compound & space group & functional & average volume per atom [Å3/atom] & lab value \\
\hline
monoclinic molybdenum diselenide & C2/m, No. 12 & HSE06+D3 & 19 & - \\
orthorhombic Cs₂HfS₃ & Cmcm, No. 63 & r2SCAN+rVV10 & 33 & - \\
orthorhombic GaAlI₂Br₂ & Fmm2, No. 42 & r2SCAN+D4 & 38 & - \\
orthorhombic Cs₂AlBS₄ & Fddd, No. 70 & r2SCAN+rVV10 & 28 & - \\
orthorhombic aluminum oxyiodide & Pmmn, No. 59 & rev-vdW-DF2 & 19 & - \\
rhombohedral Bi₂ScAlO₆ & R3, No. 146 & HSE06 hybrid DFT & 12 & - \\
YOs3B2 & P6/mmm & DFT (PBEsol) & 13 & - \\
monoclinic osmium disilicide & C2/m, No. 12 & r2SCAN meta-GGA & 14 & - \\
hexagonal potassium dichloroiodate & P6₃/mmc, No. 194 & DFT (PBE) & 43 & KICl2 (P21/c): volume = 33.47 Å³/atom (diffraction) \\
tetragonal ZrPt₃ & I4/mmm, No. 139 & r2SCAN meta-GGA & 16 & ZrPt3 (Pm-3m): volume = 15.88 Å³/atom (diffraction) \\
ScZrBeAl3 & R-3m & r2SCAN meta-GGA & 17 & - \\
rhombohedral HgIn & R3̄m, No. 166 & r2SCAN meta-GGA & 26 & volume = 24.34 Å³/atom (diffraction) \\